DFT results

r²SCAN run on Nb₃CrN₄ (space group Imm2), at 12 GPa finished: volume = 9.9 Å³/atom
PET-OMAD-S (machine-learned potential) run on NbAs (space group I41md) finished: volume = 17.2 Å³/atom; vs experimental value: volume 17.39 Å³/atom (diffraction)
PET-OMat-S (machine-learned potential) run on Pb2SnNbO6 (space group P4/mmm), at 10 GPa finished: volume = 13.3 Å³/atom
r²SCAN+rVV10 run on TaGe (space group F4̄3m) finished: volume = 24.5 Å³/atom
PET-OMat-S (machine-learned potential) run on ScIn₇N₈ (space group C2/m), -2% uniaxial strain along [001] finished: volume = 12.8 Å³/atom
PET-OMat-S (machine-learned potential) run on Ni₂CuSn (space group F4̄3m), at 8 GPa finished: volume = 12.8 Å³/atom; vs experimental value: Ni2CuSn (Fm-3m) at ambient pressure: volume 13.05 Å³/atom (diffraction)
GFN1-xTB (tight binding) run on Ga₃PAs₂ (space group P3m1) finished: volume = 23.5 Å³/atom
r²SCAN run on Sn₇Ge₂Si₇ (space group P3m1) finished: volume = 26.5 Å³/atom
PBE+U run on GdNi2Ga2Al (space group P6/mmm) finished: volume = 16.1 Å³/atom
PBE+D3(BJ) run on SiSSe (space group P3m1) finished: volume = 19.3 Å³/atom
PET-OMat-S (machine-learned potential) run on HfWTi₂O₈ (space group Cmm2) finished: volume = 11.6 Å³/atom
GGA-PBE run on CaCo₄O₈ (space group R3̄m) finished: volume = 11.7 Å³/atom
DFT-LDA run on Bi₃Sb (space group Pm) finished: volume = 33.1 Å³/atom
PBE+D3(BJ) run on NbMoS₄ (space group P6̄m2), -1.5% uniaxial strain along [11-20] finished: volume = 17.8 Å³/atom
PET-OMAD-S (machine-learned potential) run on TaW₃N₄ (space group Amm2), +2% biaxial strain in the (001) plane finished: volume = 10.5 Å³/atom
DFT-LDA run on Na5Cl4Br (space group R-3m) finished: volume = 21.5 Å³/atom
revTPSS run on perovskite MgCNi₃ finished: volume = 10.8 Å³/atom
GGA-PBEsol run on Ga₅As₄Sb (space group R3m) finished: volume = 24.4 Å³/atom
PET-OMat-S (machine-learned potential) run on TaNb₂N₃ (space group P6̄m2), -3% biaxial strain in the (0001) plane finished: volume = 10.5 Å³/atom
PBE+D3(BJ) run on AlBNSb (space group P6̄m2) finished: volume = 19.1 Å³/atom
MACE-MPA-0 (machine-learned potential) run on Zn₈S₇Te (space group P3m1), -1.2% uniaxial strain along [11-20] finished: volume = 21.1 Å³/atom
PET-OMat-S (machine-learned potential) run on CoNi₃Ge₂Si₂ (space group Pm), -2.25% biaxial strain in the (001) plane finished: volume = 12.5 Å³/atom
GGA-PBE run on TaW (space group Cmmm) finished: volume = 17.0 Å³/atom
PET-OMat-S (machine-learned potential) run on CuMnSb (space group I4̄m2), -2% uniaxial strain along [110] finished: volume = 18.9 Å³/atom
GGA-PBE run on ScHfCo₂ (space group Pm3̄m) finished: volume = 15.6 Å³/atom
r²SCAN+D3(BJ) run on YRh₃C (space group Pm3̄m) finished: volume = 14.1 Å³/atom
MACE-MPA-0 (machine-learned potential) run on MnO (space group P4₂/mmc) (remark: not the ground state) finished: volume = 13.6 Å³/atom; vs experimental value: MnO (Fm-3m): volume 10.96 Å³/atom (diffraction)
MACE-MPA-0 (machine-learned potential) run on tetragonal PbTiO₃, -2% biaxial strain in the (110) plane finished: volume = 14.0 Å³/atom; vs experimental value: unstrained PbTiO3 (P4mm): volume 12.67 Å³/atom (158 K, diffraction)
rigid-ion Morse (force field) run on quartz (SiO₂) (space group P3₂21) finished: volume = 12.7 Å³/atom; vs experimental value: volume 12.54 Å³/atom (diffraction)
PBE+D3(BJ) run on Ga4Se3S (space group P3m1) finished: volume = 24.0 Å³/atom
rev-vdW-DF2 run on TaSnS2Se2 (space group P3m1) finished: volume = 22.5 Å³/atom
DFT-LDA run on PbOsPAs (space group P3m1) finished: volume = 23.3 Å³/atom